Computed values

When monoclinic ClF3H2Na2 in #6 is calculated with DFT-PBEsol, the S-wave velocity of the polycrystalline material is 1.904 km/s and the elastic Debye temperature θD is 259.4 K.
When orthorhombic As2CdGeIn2Sb2 in #42 is calculated with DFT-r2SCAN, the S-wave velocity of the polycrystalline material is 2.116 km/s and the elastic Debye temperature θD is 226.0 K.
We ran DFT-PBEsol on Rb2Li2ZnCdSe4 in C222 and found that its S-wave velocity of the polycrystalline material is 1.843 km/s and its elastic Debye temperature θD is 208.9 K.
We ran DFT-HSE06 on tetragonal chromium disilicide (CrSi2) in #123 (remark: not the ground state) and found that its S-wave velocity of the polycrystalline material is 4.968 km/s and its elastic Debye temperature θD is 687.3 K. As measured, CrSi2 (P6222) has a Debye temperature of 793 K (single crystal, from elastic constants, from the single-crystal elastic constants of Nakamura).
When orthorhombic CsH3Na2 in #71 is calculated with DFT (LDA), the S-wave velocity of the polycrystalline material is 2.134 km/s and the elastic Debye temperature θD is 268.9 K.
When La2W4PbSiGe2C2 in I4mm is calculated with DFT-PBEsol, the S-wave velocity of the polycrystalline material is 2.882 km/s and the elastic Debye temperature θD is 369.2 K.
When monoclinic CoCuMg2Zn2 in #12 is calculated with PET-OMat-S (machine-learned potential), the S-wave velocity of the polycrystalline material is 2.809 km/s and the elastic Debye temperature θD is 378.6 K.
We ran SOGGA11 on CdHg3ZnSe5 in Imm2 and found that its S-wave velocity of the polycrystalline material is 1.598 km/s and its elastic Debye temperature θD is 170.0 K.
We ran DFT-PBEsol on trigonal AgAt6Au2Li3 in #157 and found that its S-wave velocity of the polycrystalline material is 0.795 km/s and its elastic Debye temperature θD is 81.69 K.
When triclinic BrCl5LuNa3 in #1 is calculated with DFT-HSE06, the S-wave velocity of the polycrystalline material is 1.796 km/s and the elastic Debye temperature θD is 198.0 K.
When orthorhombic Co2Gd2GeSi5 in #38 is calculated with MACE-MPA-0 (machine-learned potential), the S-wave velocity of the polycrystalline material is 3.274 km/s and the elastic Debye temperature θD is 427.3 K.
When In2Ga3AlP6 in P-4m2 is calculated with DFT-PBEsol, the S-wave velocity of the polycrystalline material is 3.228 km/s and the elastic Debye temperature θD is 382.5 K.
We ran optPBE-vdW on cubic Pt3Tl in #221 and found that its S-wave velocity of the polycrystalline material is 1.534 km/s and its elastic Debye temperature θD is 198.7 K.
We ran DFT-PBEsol on monoclinic As3Nb3PSb2Ta3 in #5 and found that its S-wave velocity of the polycrystalline material is 2.916 km/s and its elastic Debye temperature θD is 369.1 K.
When CuNbVO6 in P1 is calculated with DFT-PBEsol, the S-wave velocity of the polycrystalline material is 2.302 km/s and the elastic Debye temperature θD is 319.5 K.
When monoclinic Cd2MgSe4Zn in #8 is calculated with DFT-PBEsol, the S-wave velocity of the polycrystalline material is 1.872 km/s and the elastic Debye temperature θD is 211.3 K.
We ran DFT-HSE06 on tetragonal CoIn2Sc3 in #123 and found that its S-wave velocity of the polycrystalline material is 2.963 km/s and its elastic Debye temperature θD is 357.6 K.
We ran DFT-PBEsol on rhombohedral Ag3LiS3SeTi in #160 and found that its S-wave velocity of the polycrystalline material is 1.798 km/s and its elastic Debye temperature θD is 212.4 K.
We ran DFT-PBEsol on orthorhombic AlNiZn in #47 and found that its S-wave velocity of the polycrystalline material is 3.279 km/s and its elastic Debye temperature θD is 444.6 K.
We ran DFT (LDA) on monoclinic Ag2CdS2Se2Sn in #6 and found that its S-wave velocity of the polycrystalline material is 1.499 km/s and its elastic Debye temperature θD is 173.1 K.
We ran DFT-PBEsol on Au2CdGeSe2S2 in P1 and found that its S-wave velocity of the polycrystalline material is 1.328 km/s and its elastic Debye temperature θD is 153.7 K.
We ran DFT-HSE06 on orthorhombic Ga4NP2Sb in #25 and found that its S-wave velocity of the polycrystalline material is 3.173 km/s and its elastic Debye temperature θD is 389.6 K.
When monoclinic MnO2S2Sr2Zn in #8 is calculated with DFT-PBEsol, the S-wave velocity of the polycrystalline material is 2.658 km/s and the elastic Debye temperature θD is 333.0 K.
We ran PET-OMat-S (machine-learned potential) on monoclinic Bi3SbSc6Te2 in #5 and found that its S-wave velocity of the polycrystalline material is 2.079 km/s and its elastic Debye temperature θD is 231.4 K.